## CuNiCo (Imm2)
PET-OMat-S (machine-learned potential) results
shear modulus (Hill average): 75.12 GPa
Young's modulus (Hill average): 197.8 GPa
Poisson's ratio (Hill average): 0.316
longitudinal speed of sound in a polycrystal: 5.571 km/s
transverse speed of sound in a polycrystal: 2.887 km/s
elastic Debye temperature: 431.0 K

## In<sub>4</sub>AlGaN<sub>6</sub> (#8)
PET-OMat-S (machine-learned potential) results
shear modulus (Hill average): 67.03 GPa
Young's modulus (Hill average): 172.5 GPa
highest zone-centre vibration of the computed cell: 665.5 cm⁻¹
energy of mixing from In2GaN3 and In2AlN3 in the Cmc21 structure: 1.286 meV/atom

## NiCoVSi<sub>3</sub> (R3m)
DFT-PBEsol results
shear modulus (Hill average): 95.48 GPa
Young's modulus (Hill average): 245.2 GPa
elastic constant C11: 331.9 GPa
elastic constant C12: 129.2 GPa

## A15 AuTa<sub>3</sub>
SevenNet-0 (machine-learned potential) results
shear modulus (Hill average): 40.76 GPa
Young's modulus (Hill average): 114.6 GPa
elastic constant C11: 285.5 GPa
elastic constant C12: 160.3 GPa
elastic constant C44: 30.38 GPa
Poisson's ratio (Hill average): 0.406

## Sc<sub>2</sub>YN<sub>3</sub> (Immm)
DFT-PBEsol results
shear modulus (Hill average): 145.3 GPa
Young's modulus (Hill average): 349.0 GPa

## Ga2ScAlO6 (P1)
MACE-MPA-0 (machine-learned potential) results
shear modulus (Hill average): 58.95 GPa
Young's modulus (Hill average): 155.4 GPa
highest zone-centre vibration of the computed cell: 720.8 cm⁻¹
energy of mixing from GaAlO3 and GaScO3 in the Cm structure: 6.482 meV/atom
Poisson's ratio (Hill average): 0.318
longitudinal speed of sound in a polycrystal: 6.949 km/s

## TiSnSrBaO<sub>6</sub> (F-43m)
SevenNet-0+D3(BJ) (machine-learned potential) results
shear modulus (Hill average): 93.58 GPa
Young's modulus (Hill average): 234.9 GPa
highest zone-centre vibration of the computed cell: 783.1 cm⁻¹
Poisson's ratio (Hill average): 0.255
longitudinal speed of sound in a polycrystal: 6.823 km/s
transverse speed of sound in a polycrystal: 3.912 km/s

## AlGaO<sub>3</sub> (R3c)
MACE-MPA-0 (machine-learned potential) results
shear modulus (Hill average): 116.4 GPa
Young's modulus (Hill average): 296.7 GPa
elastic constant C11: 408.0 GPa
elastic constant C12: 165.6 GPa
elastic constant C13: 119.5 GPa
elastic constant C33: 360.5 GPa

## CoAg (P-6m2)
EAM (force field) results
shear modulus (Hill average): 45.85 GPa
Young's modulus (Hill average): 124.3 GPa
elastic constant C11: 225.9 GPa
elastic constant C12: 130.1 GPa
elastic constant C13: 95.93 GPa
elastic constant C33: 202.2 GPa

## ordered Ge<sub>1.5</sub>SnSi<sub>0.5</sub>N<sub>4</sub> (Pm)
PET-OMat-S+D3(BJ) (machine-learned potential) results
shear modulus (Hill average): 51.66 GPa
Young's modulus (Hill average): 134.2 GPa
highest zone-centre vibration of the computed cell: 895.7 cm⁻¹

## Nb<sub>4</sub>Ta<sub>2</sub>C<sub>3</sub> (C2/m)
PET-OMAD-S (machine-learned potential) results
shear modulus (Hill average): 81.33 GPa
Young's modulus (Hill average): 215.1 GPa

## Cs3AgCl4 (Pm-3m)
DFT-PBEsol results
shear modulus (Hill average): 7.26 GPa
Young's modulus (Hill average): 19.26 GPa
highest zone-centre vibration of the computed cell: 150.9 cm⁻¹
Poisson's ratio (Hill average): 0.326
longitudinal speed of sound in a polycrystal: 2.754 km/s
transverse speed of sound in a polycrystal: 1.398 km/s

## AlInO<sub>3</sub> (R32)
DFT-PBEsol results
shear modulus (Hill average): 89.56 GPa
Young's modulus (Hill average): 233.9 GPa
elastic constant C11: 354.0 GPa
elastic constant C12: 170.1 GPa
elastic constant C13: 121.0 GPa
elastic constant C33: 294.8 GPa

## ordered Mg<sub>0.5</sub>Zn<sub>0.5</sub>S<sub>0.5</sub>Se<sub>0.5</sub> (P3m1)
DFT-PBE results
shear modulus (Hill average): 21.51 GPa
Young's modulus (Hill average): 56.96 GPa
elastic constant C11: 82.52 GPa
elastic constant C12: 40.44 GPa
elastic constant C13: 34.69 GPa
elastic constant C33: 102.2 GPa

## diamond cubic silicon (Fd-3m)
GFN1-xTB (tight binding) results
shear modulus (Hill average): 47.10 GPa
Young's modulus (Hill average): 119.0 GPa
elastic constant C11: 129.4 GPa
elastic constant C12: 61.35 GPa
elastic constant C44: 58.55 GPa
Poisson's ratio (Hill average): 0.264
expt.: shear modulus = 66.5 GPa, Young's modulus = 160 GPa (diamond), C11 = 166 GPa (single crystal, 300 K), C12 = 63.9 GPa (cubic, single crystal, 298 K), C44 = 79.6 GPa (diamond, single crystal, pure), Poisson's ratio = 0.22 (298 K)

## Ni<sub>2</sub>Pt<sub>3</sub>CoFe<sub>2</sub> (Fmm2)
EAM (force field) results
shear modulus (Hill average): 48.27 GPa
Young's modulus (Hill average): 134.7 GPa
highest zone-centre vibration of the computed cell: 284.5 cm⁻¹
energy of mixing from FePt2Ni and FeCo2Ni in the Pmm2 structure: -38.27 meV/atom

## WTiGe<sub>2</sub>Si<sub>2</sub> (F222)
SevenNet-l3i5 (machine-learned potential) results
shear modulus (Hill average): 67.90 GPa
Young's modulus (Hill average): 177.8 GPa

## HfGeSi<sub>4</sub>N<sub>8</sub> (P1)
GFN1-xTB (tight binding) results
shear modulus (Hill average): 54.14 GPa
Young's modulus (Hill average): 147.1 GPa
highest zone-centre vibration of the computed cell: 890.9 cm⁻¹

## GaAl3Sb4 (Pm)
DFT (LDA) results
shear modulus (Hill average): 32.09 GPa
Young's modulus (Hill average): 80.92 GPa
Poisson's ratio (Hill average): 0.261
Vickers hardness (empirical estimate): 4.845 GPa
longitudinal speed of sound in a polycrystal: 4.599 km/s
transverse speed of sound in a polycrystal: 2.616 km/s

## TaScS<sub>6</sub> (Pm)
SevenNet-l3i5+D3(BJ) (machine-learned potential) results
shear modulus (Hill average): 23.85 GPa
Young's modulus (Hill average): 60.91 GPa
Poisson's ratio (Hill average): 0.277

## ZrSiC<sub>2</sub> (Pmc2<sub>1</sub>)
PET-MAD-S 1.6 (machine-learned potential) results
shear modulus (Hill average): 55.29 GPa
Young's modulus (Hill average): 149.0 GPa

## WV<sub>2</sub>Ge<sub>6</sub> (C222)
PET-OMAD-S (machine-learned potential) results
shear modulus (Hill average): 107.8 GPa
Young's modulus (Hill average): 263.2 GPa

## Li7Mg (Im-3m)
MEAM (force field) results
shear modulus (Hill average): 3.16 GPa
Young's modulus (Hill average): 8.41 GPa
elastic constant C11: 9.64 GPa
elastic constant C12: 7.59 GPa
elastic constant C44: 6.40 GPa
highest zone-centre vibration of the computed cell: 253.8 cm⁻¹

## Ni<sub>2</sub>FeMn (P4/mmm)
MEAM (force field) results
remark: doubtful: it relaxed to a cell whose proportions differ from the given one's by over 8%
shear modulus (Hill average): 66.50 GPa
Young's modulus (Hill average): 176.4 GPa
elastic constant C11: 307.1 GPa
elastic constant C12: 80.38 GPa
elastic constant C13: 116.9 GPa
elastic constant C33: 283.8 GPa